Ga3P2As (I-4m2), in the In3P2As lattice; DFT (r2SCAN); calculated band gap: 0.00 eV
orthorhombic perovskite BTO; DFT-PBE; calculated band gap: 2.19 eV [experiment: BaTiO3 (P4mm): band gap = 3.15 eV]
FeSb2S4 (Pnma), at 6 GPa; B3LYP (remark: doubtful: the step to a band edge, which was taken from another method's bands, may not hold here); calculated band gap: 1.60 eV
GaNbC2 (P3m1); DFT-PBE; calculated band gap: 0.00 eV
MgSn3O4 (Cm); hybrid DFT (HSE06); calculated band gap: 1.90 eV
rock-salt cadmium telluride (Fm-3m), in the HgTe lattice; DFT (LDA); calculated band gap: 0.00 eV [experiment: unstrained CdTe (F-43m): band gap = 1.56 eV (0 K)]
LiC (Immm); GW (G0W0 from PBE); calculated band gap: 5.50 eV
BaPb3 (R-3m); TPSS; calculated band gap: 0.00 eV [experiment: band gap = 0 eV (a metal, no gap)]
PbWO5 (Pm), in the HfWO5 lattice; mBJ; calculated band gap: 2.17 eV
BaAl2ZrO6 (R32); vdW-DF; calculated band gap: 3.09 eV
TiTaCo6 (P4/mmm), +2.25% shear strain between [110] and [001]; DFT (LDA); calculated band gap: 0.00 eV
ordered CdS0.5Te0.5 (P3m1), +3% (0001) biaxial strain; PBE+D4; calculated band gap: 0.18 eV
In3AlP4 (P-43m), -1.2% biaxial strain in the (001) plane; DFT (r2SCAN); calculated band gap: 1.72 eV [experiment: In3AlP4 (alloy, P63mc): band gap = 2.05 eV (nanostructure, 300 K, cathodoluminescence)]
ordered Hf0.5Zr0.5Mo2 (F-43m), at 15 GPa; DFT-PBE; calculated band gap: 0.00 eV
ordered InP0.2As0.8 (I-4m2), uniaxially strained by +3% along [110], zero transverse strain; hybrid DFT (HSE06); calculated band gap: 0.29 eV
SrCaZr2O6 (P4/mmm); PW91; calculated band gap: 3.34 eV
stishovite (silicon dioxide) (P42/mnm), [110], [001] shear strain component = +1.5%; PW91; calculated band gap: 5.40 eV [experiment: unstrained SiO2 (P42/mnm): optical gap = 8.75 eV (single crystal, 290 K, optical absorption threshold)]
PbGeHf2O6 (P4/mmm); DFT-PBE; calculated band gap: 1.89 eV
ordered Ge0.375Si0.625 (P3m1), [1-100], [0001] shear strain component = +3.38%; PBE0 (remark: doubtful: the step to a band edge, which was taken from another method's bands, may not hold here); calculated band gap: 1.77 eV
cubic cesium lead tribromide (Pm-3m), [001], [110] shear strain component = +3.6%; DFT-PBE; calculated band gap: 1.68 eV
ZrPtS4, two-dimensional structure, uniaxially strained in-plane by +2%, normal to a shortest lattice vector; DFT (LDA); calculated band gap: 0.71 eV
GaAl5N6 (P31m), -2% (11-20) biaxial strain; HSE06@PBE; calculated band gap: 5.12 eV
Sn3S2Se4 (P3m1); HSE06@PBE; calculated band gap: 1.29 eV
cubic CaTiO3 (Pm-3m), +1% biaxial strain in the (001) plane; DFT (r2SCAN); calculated band gap: 2.26 eV [experiment: CaTiO3 (Pnma): band gap = 3.4 eV (n-type)]
TaZr2N3 (I4/mmm), uniaxial [100] strain of +3%; DFT-PBEsol; calculated band gap: 0.00 eV
Hf2Zr2C3N (R-3m), +1% (0001) biaxial strain; MS2; calculated band gap: 0.00 eV
NbW3S8 (P63/mmc); DFT (LDA); calculated band gap: 0.00 eV
ScIn3O6 (R3); WC; calculated band gap: 1.95 eV
cubic perovskite PbSnO3 (Pm-3m); GLLB-SC; calculated band gap: 3.18 eV [experiment: PbSnO3 (Fd-3m): band gap = 2.8 eV (powder, UV-vis diffuse reflectance)]
ordered Cd0.25Zn0.75Te (P3m1); optB88-vdW; calculated band gap: 0.67 eV
ordered CdSe0.75Te0.25 (P3m1); B3PW91; calculated band gap: 1.14 eV
hafnium disilicide (Fddd), in the VSi2 lattice; DFT (r2SCAN); calculated band gap: 0.00 eV [experiment: unstrained HfSi2 (Cmcm): band gap = 0 eV (metallic, no gap)]